First-principles data

gamma-MgH2 (Pbcn) by vdW-DF-C09 -> V/N 10.0 Å³/atom [lab value: MgH2 (P42/mnm): volume 10.27 Å³/atom (diffraction)]
Y2InC (P63/mmc, no. 194) by DFT (PBEsol) -> elastic stiffness c33 138.7 GPa, elastic stiffness c44 29.96 GPa, Hill-averaged Poisson ratio 0.293, longitudinal wave speed cL in a polycrystal 4.545 km/s, isotropic aggregate VS 2.457 km/s, Debye temperature ΘD from the average sound velocity 290.5 K